Simulation summary

When Lu2S2BrI (space group Pmm2) is calculated with HSE06+D3(BJ), the calculated minimum direct band gap is 3.395 eV, the hole effective mass (harmonic mean over directions) is 0.491 m0, the G_Hill is 20.30 GPa, the VRH Young's modulus is 49.19 GPa and the Poisson's ratio (Voigt–Reuss–Hill average) is 0.212.

We ran r²SCAN on RuSiV (space group I4mm) and found that its ρ is 7.871 g/cm^3, its mean nearest-neighbour distance is 2.503 Å, its lattice parameter a is 2.876 Å, its lattice constant c is 9.184 Å and its mean bond length between the V site and its 14 nearest neighbours is 2.727 Å.

We ran r²SCAN on Au4BrClK6 (space group I4/mmm) and found that its conduction-band effective mass is 0.31 m0.

When InPd3 (space group Pmm2) is calculated with LDA, the DOS near EF (about ±0.2 eV) is 0.537 states/eV per atom and the ⟨vF⟩ is 3.928 10⁵ m/s.

We ran PET-OMat-S+D3(BJ) (machine-learned potential) on NiAs-type BaO (space group P63/mmc) and found that its average κL at 300 K is 4.750 W m-1 K-1, its κL perpendicular to c at 300 K is 4.321 W m-1 K-1, its κph ∥ c at 300 K is 5.608 W m-1 K-1 and its orientation-averaged phonon thermal conductivity at 300 K for isotopically pure material is 4.763 W m-1 K-1. Experimentally, BaO (Fm-3m) has a thermal conductivity of 3 W/(m K) (300 K, experimental value quoted from Landolt-Börnstein) and a thermal conductivity of 3 W/(m K) (ceramic, 298 K).

When CdF4Rb2 (space group I4/mmm) is calculated with GGA-PBEsol, the V/N is 19.2 Å³/atom.

When TaNi6Si4 (space group P-6m2) is calculated with r²SCAN+rVV10, the E_f is -0.53 eV atom⁻¹.

When Ag2BeSe4Ti (space group I-4) (at p = 3 GPa) is calculated with LDA, the V/N is 21.0 Å³/atom.

When LaAlSe2 (space group P21) (on the lattice of LaGaSe2) is calculated with r²SCAN (remark: without LO-TO splitting), the top zone-centre optical mode is 315 cm⁻¹.

We ran AM05 on GeSi3TaW (space group P4mm) (biaxially strained by -0.8% in the (100) plane) and found that its DOS near EF (about ±0.2 eV) is 0.229 states/eV per atom.

We ran LDA+SOC on roquesite (CuInS2) (biaxially strained by +1% in the (001) plane) and found that its calculated electronic band gap is 0.00 eV. As measured, unstrained CuInS2 (chalcopyrite, I-42d) has a band gap of 1.5 eV (298 K).

When Sb4Se4Br3Cl (space group P3m1) is calculated with HSE06+D3, the calculated electronic band gap is 1.45 eV.